Simulation summary

crystal; space group; case; theory; remark; result; expt.
HgMg3S3Se; P3m1; -; PET-OMat-S (machine-learned potential); -; "shear modulus (Hill average) 17.54 GPa; Young's modulus (Hill average) 47.18 GPa; elastic constant C11 76.03 GPa; elastic constant C12 42.63 GPa; elastic constant C13 35.51 GPa; elastic constant C33 77.94 GPa"; -
GaN; P6_3/mmc; at 10 GPa; PET-OMat-S (machine-learned potential); -; "shear modulus (Hill average) 92.03 GPa; Young's modulus (Hill average) 239.6 GPa; elastic constant C11 381.0 GPa; elastic constant C12 209.2 GPa; elastic constant C13 136.7 GPa; elastic constant C33 212.0 GPa"; GaN (P63mc) at ambient pressure: shear modulus = 123 GPa (isotropic average of measured elastic constants), Young's modulus = 295 GPa (nanoindentation)
Si3Ge7; R3m; -; PET-OMAD-S (machine-learned potential); -; "shear modulus (Hill average) 43.17 GPa; Young's modulus (Hill average) 107.6 GPa; elastic constant C11 135.6 GPa; elastic constant C12 42.54 GPa; elastic constant C13 34.71 GPa; elastic constant C33 142.8 GPa"; -
LiHZnP2O7; P-1; -; MACE-MPA-0 (machine-learned potential); -; "shear modulus (Hill average) 27.57 GPa; Young's modulus (Hill average) 71.76 GPa; Poisson's ratio (Hill average) 0.302; longitudinal speed of sound in a polycrystal 5.523 km/s; transverse speed of sound in a polycrystal 2.944 km/s; elastic Debye temperature 443.6 K"; -
LiTiO2; P4/mmm; -; CHGNet 0.3.0 (machine-learned potential); -; "shear modulus (Hill average) 54.33 GPa; Young's modulus (Hill average) 145.4 GPa; elastic constant C11 165.0 GPa; elastic constant C12 119.3 GPa; elastic constant C13 112.9 GPa; elastic constant C33 421.2 GPa"; -
HfGeSi2O8; Pm; -; SevenNet-0 (machine-learned potential); -; "shear modulus (Hill average) 129.8 GPa; Young's modulus (Hill average) 331.5 GPa"; -
LaPb3; Pm-3m; -; r²SCAN; -; "shear modulus (Hill average) 20.98 GPa; Young's modulus (Hill average) 55.50 GPa; elastic constant C11 70.64 GPa; elastic constant C12 42.80 GPa; elastic constant C44 27.63 GPa; Poisson's ratio (Hill average) 0.322"; -
Ga2Al3As5; R3m; -; PET-MAD-S 1.6 (machine-learned potential); -; "shear modulus (Hill average) 39.93 GPa; Young's modulus (Hill average) 99.90 GPa; elastic constant C11 127.9 GPa; elastic constant C12 40.15 GPa; elastic constant C13 32.07 GPa; elastic constant C33 136.9 GPa"; -
Mg2SnSiAs4; C2; -; MACE-MPA-0 (machine-learned potential); -; "shear modulus (Hill average) 20.56 GPa; Young's modulus (Hill average) 55.49 GPa; Poisson's ratio (Hill average) 0.350; longitudinal speed of sound in a polycrystal 4.753 km/s; transverse speed of sound in a polycrystal 2.286 km/s; elastic Debye temperature 257.9 K"; -
fluorite-type CoSi2; Fm-3m; -; MACE-MPA-0 (machine-learned potential); -; "shear modulus (Hill average) 72.91 GPa; Young's modulus (Hill average) 194.3 GPa; elastic constant C11 240.9 GPa; elastic constant C12 169.9 GPa; elastic constant C44 117.6 GPa"; Young's modulus = 160 GPa, C11 = 225 GPa (single crystal, 298 K, ultrasonic), C12 = 138 GPa (single crystal, 298 K, ultrasonic), C44 = 84 GPa (single crystal, 298 K, ultrasonic)
CoNiCu2; P3m1; -; EAM (force field); -; "shear modulus (Hill average) 60.06 GPa; Young's modulus (Hill average) 157.8 GPa; elastic constant C11 245.3 GPa; elastic constant C12 120.5 GPa; elastic constant C13 70.88 GPa; elastic constant C33 258.1 GPa"; -
PbSi5C5Sn; Cm; -; MACE-MPA-0 (machine-learned potential); -; "shear modulus (Hill average) 43.42 GPa; Young's modulus (Hill average) 110.9 GPa"; -
MgGeN2; P3m1; -; PW91; -; "shear modulus (Hill average) 64.97 GPa; Young's modulus (Hill average) 165.3 GPa; elastic constant C11 219.5 GPa; elastic constant C12 86.95 GPa; elastic constant C13 53.65 GPa; elastic constant C33 260.1 GPa"; -
Nb3CN; R3m; -; PET-OMAD-S (machine-learned potential); -; "shear modulus (Hill average) 75.80 GPa; Young's modulus (Hill average) 204.9 GPa; elastic constant C11 378.2 GPa; elastic constant C12 129.0 GPa; elastic constant C13 177.8 GPa; elastic constant C33 346.0 GPa"; -
LiCaAgAl; F-43m; -; PET-OMAD-S (machine-learned potential); -; "shear modulus (Hill average) 11.27 GPa; Young's modulus (Hill average) 31.24 GPa; elastic constant C11 54.63 GPa; elastic constant C12 41.12 GPa; elastic constant C44 15.88 GPa; Poisson's ratio (Hill average) 0.386"; -
MnPd4; I4/mmm; -; PET-OMat-S (machine-learned potential); -; "shear modulus (Hill average) 47.73 GPa; Young's modulus (Hill average) 121.0 GPa; elastic constant C11 149.5 GPa; elastic constant C12 18.41 GPa; elastic constant C13 83.32 GPa; elastic constant C33 138.1 GPa"; -
MnOsPtGa; F-43m; -; PET-OMat-S (machine-learned potential); not the ground state; "shear modulus (Hill average) 71.59 GPa; Young's modulus (Hill average) 192.1 GPa; elastic constant C11 251.5 GPa; elastic constant C12 177.3 GPa; elastic constant C44 110.9 GPa; Poisson's ratio (Hill average) 0.342"; -
Hg4SSe2Te; P3m1; -; MACE-MPA-0 (machine-learned potential); -; "shear modulus (Hill average) 13.25 GPa; Young's modulus (Hill average) 35.74 GPa; elastic constant C11 58.52 GPa; elastic constant C12 33.99 GPa; elastic constant C13 25.93 GPa; elastic constant C33 65.28 GPa"; -
Mg3ZnS4; Pm-3m; -; PBEsol; -; "shear modulus (Hill average) 54.09 GPa; Young's modulus (Hill average) 133.4 GPa; elastic constant C11 155.8 GPa; elastic constant C12 46.86 GPa; elastic constant C44 53.85 GPa; Poisson's ratio (Hill average) 0.233"; -
Ni2GeSi; Pmm2; -; MACE-MPA-0 (machine-learned potential); doubtful; "shear modulus (Hill average) 55.70 GPa; Young's modulus (Hill average) 149.5 GPa; Poisson's ratio (Hill average) 0.342; longitudinal speed of sound in a polycrystal 5.620 km/s; transverse speed of sound in a polycrystal 2.755 km/s; elastic Debye temperature 398.7 K"; -
HgZnS2; P3m1; -; Stillinger-Weber (force field); -; "shear modulus (Hill average) 28.12 GPa; Young's modulus (Hill average) 76.13 GPa; elastic constant C11 130.4 GPa; elastic constant C12 67.40 GPa; elastic constant C13 63.99 GPa; elastic constant C33 130.2 GPa"; -
Cu; Fm-3m; -; EAM (force field); -; "shear modulus (Hill average) 47.95 GPa; Young's modulus (Hill average) 128.9 GPa; elastic constant C11 170.0 GPa; elastic constant C12 121.8 GPa; elastic constant C44 75.79 GPa; Poisson's ratio (Hill average) 0.344"; shear modulus = 48 GPa (fcc), Young's modulus = 123 GPa (approximate), C11 = 168.4 GPa (fcc), C12 = 122.5 GPa (fcc, single crystal, 298 K), C44 = 75.39 GPa (single crystal, 300 K), Poisson's ratio = 0.34 (fcc, 293 K)
LuGaAl2O6; R3; -; MACE-MPA-0+D3(BJ) (machine-learned potential); -; "shear modulus (Hill average) 95.38 GPa; Young's modulus (Hill average) 246.9 GPa; elastic constant C11 359.3 GPa; elastic constant C12 164.9 GPa; elastic constant C13 114.5 GPa; elastic constant C33 310.7 GPa"; -
SiSn; P-3m1; -; PET-MAD-S 1.6 (machine-learned potential); -; "shear modulus (Hill average) 25.81 GPa; Young's modulus (Hill average) 66.92 GPa; elastic constant C11 82.03 GPa; elastic constant C12 35.41 GPa; elastic constant C13 35.64 GPa; elastic constant C33 122.7 GPa"; -